ZnBiCsTe3 [#63] by DFT-r2SCAN => electronic dielectric permittivity εel (r2SCAN meta-GGA) 10.52
Al2Zr4S [#12] by r2SCAN+rVV10 => bulk modulus B0 121 GPa
Zn4CdTe5 [#156] by Boltzmann equation in the hybrid HSE06 => fractional contribution of the wave-like channel to κph at T = 300 K (BTE, HSE06 force constants) 1.99 %, κL,max/κL,min at 300 K (HSE06, BTE) 1.65, smallest principal value of the HSE06 BTE lattice thermal conductivity tensor at 300 K 4.66 W m-1 K-1, avg. phonon linewidth/frequency (300 K, BTE, HSE06) 1.19 %, Tr(κph)/3 at 300 K at the HSE06 level 6.66 W m-1 K-1
Ti4KSe8 [#166] by Meep, on r2SCAN+rVV10 => wire-grid PER at 365 nm 13.0 dB, wire-grid polarizer transmittance at 365 nm 76 %
AgCoTb4 [#216], (111) surface plane, treated as non-magnetic by DFT-r2SCAN => surface energy σ 1.03 J/m^2
YCu2Sb2 [Cmcm], (150) surface by r2SCAN+rVV10 (remark: perhaps lowered by a distortion) => surface energy σ 1.00 J/m^2
Al3Pt4Sc2 [#64], (101) surface plane by DFT-r2SCAN => electron work function 4.55 eV
LuYO4 [#8], (201) surface plane by r2SCAN+rVV10 => surface energy σ 1.32 J/m^2
Hf3ScSi4 [#6] by DFT-r2SCAN => calculated band gap 0.00 eV
SnSr2O4 [#64] by r2SCAN+rVV10 => D_calc 5.77 g/cm^3, formation energy ΔEcp relative to the most competing phases -8 meV/atom, cohesion energy 5.40 eV per atom
ZnBa2O2Cl2 [#12] by HSEsol => calculated band gap 5.50 eV
Co4Mn3Ge6 [#35] by DFT-r2SCAN => mean atomic volume 13.3 A^3/atom
Al4Zn [#166] by DFT-r2SCAN => mean atomic volume 15.7 A^3/atom
orthorhombic Nb2BaO6 [#20] by DFT-HSE06 => mean atomic volume 13.8 A^3/atom [lab value: volume = 13.76 Å³/atom (diffraction)]
Pt2LaSi [#63] by DFT-r2SCAN => D_calc 11.59 g/cm^3, formation energy ΔEcp relative to the most competing phases -30 meV/atom, cohesion energy 6.21 eV per atom, density of states at the Fermi level 0.57 per eV per atom
In2PtCa [#63] by DFT-r2SCAN => mean atomic volume 22.6 A^3/atom
ZrK2TeO6 [#225] by r2SCAN+rVV10 => ΔEf -2.34 eV per atom
Ca4SeS3 [#221], temperature: 300, grain: 20, mass of: Ca, mass: 24.3 by Boltzmann equation in r2SCAN, with Ca's mass set to 24.3 => κl,avg (300 K, BTE, r2SCAN, mass of one element modified) 16.19 W m-1 K-1, lattice thermal conductivity along the most conductive direction at 300 K (BTE, r2SCAN, atomic mass of one element changed) 16.19 W m-1 K-1, smallest principal component of the lattice thermal conductivity tensor at 300 K from the Boltzmann transport equation with r²SCAN and a modified mass for one element 16.19 W m-1 K-1, ratio of κph along the most conductive direction to that along the least conductive at 300 K with one element assigned a different mass (Boltzmann transport, r²SCAN meta-GGA) 1.00, orientationally averaged lattice thermal conductivity κl at 300 K with monoisotopic elements and mass substitution on one species (Peierls–Boltzmann equation, r2SCAN) 16.85 W m-1 K-1, average phonon linewidth-to-frequency ratio at 300 K from the r2SCAN Boltzmann transport equation with the mass of one element modified 0.89 %
MgAg2Cd [Fm-3m] by DFT-r2SCAN => bulk modulus B0 81 GPa
Ag5Mg2 [#15], (010) surface plane by DFT-r2SCAN => electron work function 4.19 eV
Al2InN3 [#36] by first-order quasi-harmonic phonons in HSE06 (with r2SCAN's k-mesh correction) => vibrationally corrected HSE06 volume V at T = 300 K 11.90 A^3/atom, proportion of the positive thermal expansion contribution cancelled by negative-Grüneisen phonons at 300 K in HSE06 2 %
GaY3Se2 [#12] by DFT-r2SCAN => mean atomic volume 24.8 A^3/atom
Co3Cu3Te2O12 [#199] by r2SCAN+U => mean atomic volume 11.0 A^3/atom
Lu3Sb2Se [#164] by DFT-r2SCAN => bulk modulus B0 73 GPa